Calculated properties

CsRbSn2F6 (Amm2) | TASK | computed band gap 3.56 eV
Sc4C3 (I-43d) | r²SCAN | computed band gap 0.58 eV
Mg3Zn2Se2Te3 (R3m), (10-10) in-plane biaxial strain of +3%, no out-of-plane cell relaxation | DD-RSH-CAM | computed band gap 2.14 eV
Hg3Zn3S4Te2 (Cm) | HSE06 | computed band gap 0.92 eV
Li3MoO3F3 (R3), external pressure of 1.5 GPa | HSE06 | computed band gap 5.64 eV
rock-salt CaTe (Fm-3m) | optB88-vdW | computed band gap 1.79 eV [measured: optical gap 4.1 eV]
Cd2SeTe (Pmc21) | HSE06 | computed band gap 1.53 eV
CaInVF6 (P312), [0001] axis strained uniaxially by -1.5% | HSE06 | computed band gap 3.42 eV